Computed values

Formula & Space group & System & Method & Remark & Result & experiment \\
\hline
zincblende InAs & - & - & DFT (PBE) & - & unit cell dimension a 6.188 Å & a = 6.06 Å (unstrained) \\
cubic Li2S & - & - & DFT (PBEsol) & - & unit cell dimension a 5.655 Å; density 1.688 g/cm³; average nearest-neighbor distance 2.449 Å; average nearest-neighbor distance around S (CN = 8) 2.449 Å & a = 5.71 Å (fluorite, X-ray diffraction), density 1.64 g/cm³ \\
cubic GeTe & Fm-3m & - & DFT (PBEsol) & - & unit cell dimension a 5.893 Å; density 6.499 g/cm³ & a = 6 Å (cubic rock-salt), density 6.14 g/cm³ (halite) \\
Cd5SSe2Te2 & R3m & - & DFT (PBE) & - & unit cell dimension a 4.469 Å; cell parameter along the c axis 54.79 Å; density 5.295 g/cm³; average nearest-neighbor distance 2.702 Å; smallest interatomic separation 2.563 Å & - \\
Sn2AsBr & Pmn21, No. 31 & - & rev-vdW-DF2 & - & unit cell dimension a 4.183 Å; b 11.52 Å; cell parameter along the c axis 4.899 Å; density 5.517 g/cm³; average nearest-neighbor distance 2.784 Å; average interlayer distance d 11.52 Å & - \\
CoAl6 & - & (001)-oriented film, thickness ≈ 13 Å & DFT (PBE) & - & unit cell dimension a 2.788 Å; b 11.96 Å; average nearest-neighbor distance 2.596 Å; vertical height h between the lowest and highest atoms 11.83 Å & - \\
ZrTaSi4 & F222, No. 22 & - & DFT (PBEsol) & - & unit cell dimension a 4.927 Å; b 8.442 Å; cell parameter along the c axis 8.751 Å; density 7.016 g/cm³; average nearest-neighbor distance 2.586 Å; average nearest-neighbor distance around Ta (CN = 10) 2.754 Å & - \\
Ga2InN3 & P-3m1, No. 164 & Pb_In defect, 1 out of 4 & DFT (PBE) & - & unit cell dimension a 3.153 Å; cell parameter along the c axis 7.769 Å; average bond length at the dopant site (6 nearest neighbors) 2.390 Å; relative variation of the volume per atom 2.819 % & - \\
LiAgF2 & I-42d, No. 122 & - & DFT (PBE) & - & unit cell dimension a 5.192 Å; cell parameter along the c axis 8.205 Å; density 4.588 g/cm³; average nearest-neighbor distance 2.002 Å; smallest interatomic separation 1.875 Å & - \\
ordered Ge0.5Si0.5O2 & Cmmm, No. 65 & +1% (001) epitaxial strain, {001} in tetragonal indexing & DFT (PBEsol) & - & unit cell dimension a 6.145 Å; b 6.202 Å; cell parameter along the c axis 2.765 Å & - \\
TiSiC2 & P63mc & - & DFT (PBEsol) & - & unit cell dimension a 3.222 Å; cell parameter along the c axis 10.28 Å & - \\
tsumoite (BiTe) & - & Cl_Te defect (site 3 of 3), 1 out of 18 & rVV10 & - & unit cell dimension a 4.542 Å; cell parameter along the c axis 24.20 Å; average bond length at the dopant site (3 nearest neighbors) 3.087 Å; relative variation of the volume per atom -0.187 % & - \\
NbWO4 & Cmmm, No. 65 & - & DFT-LDA & - & unit cell dimension a 6.939 Å; b 6.994 Å; cell parameter along the c axis 2.748 Å & - \\
TiSiO4 & Cmmm, No. 65 & vanadium incorporated on the Ti sublattice, 1 out of 4 & DFT (PBE) & - & unit cell dimension a 6.290 Å; b 6.328 Å; cell parameter along the c axis 2.791 Å; average bond length at the dopant site (6 nearest neighbors) 1.936 Å; relative variation of the volume per atom -1.085 % & - \\
ordered InP0.25As0.75 & Pmm2, No. 25 & S_As defect (site 2 of 2), 16.7% S doping, +3.6% biaxial strain in the (001) plane & DFT (PBE) & - & unit cell dimension a 4.492 Å; b 8.998 Å; cell parameter along the c axis 5.897 Å; average bond length at the dopant site (4 nearest neighbors) 2.733 Å; relative variation of the volume per atom 0.294 % & - \\
Ba2HfO4 & I4/mmm, No. 139 & - & DFT (PBE) & - & unit cell dimension a 4.193 Å; cell parameter along the c axis 13.62 Å & - \\
InGa3Al2N6 & P3m1, No. 156 & C_N defect (site 5 of 6), 1 out of 18 & DFT (PBE) & - & unit cell dimension a 3.237 Å; cell parameter along the c axis 16.01 Å; average bond length at the dopant site (4 nearest neighbors) 2.074 Å; relative variation of the volume per atom 0.385 % & - \\
La3In8Pb & Pmmm & - & r2SCAN meta-GGA & - & unit cell dimension a 4.773 Å; b 4.827 Å; cell parameter along the c axis 14.30 Å & - \\
PbSnSe3 & R3m, No. 160 & - & rev-vdW-DF2 & - & unit cell dimension a 4.039 Å; cell parameter along the c axis 28.92 Å; density 6.862 g/cm³; average nearest-neighbor distance 2.815 Å; average interlayer distance d 9.639 Å & - \\
HfZrVN3 & P3m1, No. 156 & - & DFT (PBE) & doubtful & unit cell dimension a 3.163 Å; cell parameter along the c axis 7.553 Å & - \\
ordered Ge0.5Si4.5C & Cm, No. 8 & Al_Si defect (site 4 of 9), 1 out of 18 & r2SCAN meta-GGA & - & unit cell dimension a 18.95 Å; b 3.543 Å; cell parameter along the c axis 6.305 Å; d_avg (doped site to nearest atom) 1.973 Å; relative variation of the volume per atom 0.391 % & - \\
GaAlS3 & P-1, No. 2 & Br_S defect (next to 3 Al and 1 Ga), 1 out of 18 & DFT (PBE) & doubtful: the cells may differ in a second way, such as a distortion that only some of them made, so their differences needn't come from the stated change & unit cell dimension a 3.635 Å; b 7.144 Å; cell parameter along the c axis 8.014 Å; relative variation of the volume per atom 1.805 % & - \\
ordered Sc0.75Al0.25N & R-3m, No. 166 & - & DFT (PBE) & - & unit cell dimension a 3.128 Å; cell parameter along the c axis 30.49 Å & - \\
marcasite-type OsP2 & - & - & r2SCAN meta-GGA & - & unit cell dimension a 5.101 Å; b 5.909 Å; cell parameter along the c axis 2.943 Å; density 9.442 g/cm³; average nearest-neighbor distance 2.281 Å; smallest interatomic separation 2.243 Å & a = 5.101, b = 5.902, c = 2.918 Å (on the paper's own axes), density 9.541 g/cm³ (x-ray) \\